tetragonal BaCaTa₂O₆ [P4/mmm, tetragonal]
functional: mBEEF
mean atomic volume: 13 Å³ per atom

sudburyite (palladium antimonide) [P6₃/mmc, hexagonal]
functional: WC
mean atomic volume: 20 Å³ per atom
experimental value: volume = 20.10 Å³/atom (diffraction)

CoNi5O8 [F-43m], +1% biaxial strain in the (111) plane
functional: PBEsol
remark: doubtful
mean atomic volume: 9 Å³ per atom

monoclinic Nb₂Ni₇ [C2/m, monoclinic]
functional: PBEsol
mean atomic volume: 12 Å³ per atom

tetragonal Cs₂IrCl₂Br₄ [I4/mmm, tetragonal]
functional: SevenNet-0 (machine-learned potential)
mean atomic volume: 36 Å³ per atom

NbWSi3C5 [P3m1]
functional: SevenNet-l3i5 (machine-learned potential)
mean atomic volume: 12 Å³ per atom

InGa2 [I4/mmm]
functional: OFR2
mean atomic volume: 20 Å³ per atom

orthorhombic Zr₂Co₂Li [Immm, orthorhombic], -3% uniaxial strain along [010]
functional: PBEsol
mean atomic volume: 15 Å³ per atom

cubic BaSrInSbO₆ [F4̄3m, cubic]
functional: PBEsol
mean atomic volume: 14 Å³ per atom

trigonal HfTaS₂Te₂ [P3m1, trigonal]
functional: r2SCAN+rVV10
mean atomic volume: 25 Å³ per atom

Ca2TaO3 [C2/m]
functional: PBEsol
remark: doubtful: it relaxed to a cell whose proportions differ from the given one's by over 8%
mean atomic volume: 12 Å³ per atom

trigonal Pb₄Sn₂Se₅Te [P3m1, trigonal], at 4 GPa
functional: r2SCAN
mean atomic volume: 28 Å³ per atom